Compound; Space group; Theory; Remark; Magnetization M [μB/atom]; experimental value
B1 NbC; -; r2SCAN meta-GGA; -; 0.0; -
Hf4TiC5; R-3m; r2SCAN meta-GGA; -; 0.0; -
In3Sn; C2/m, monoclinic; r2SCAN meta-GGA; -; 0.0; -
PtSnSi; R-3m, rhombohedral; r2SCAN+rVV10; -; 0.0; -
Mn2VGa; Fm-3m, cubic; r2SCAN meta-GGA; -; 1.1; saturation moment per atom 0.45 μB (polycrystal, 5 K, SQUID VSM magnetisation)
BaRhSn; P21/c, monoclinic; r2SCAN meta-GGA; -; 0.0; -
Ca2NdNbO6; P21, monoclinic; r2SCAN meta-GGA; 4f moments left out; 0.0; -
GeV3O9; P4/ncc, tetragonal; r2SCAN+U; -; 0.0; -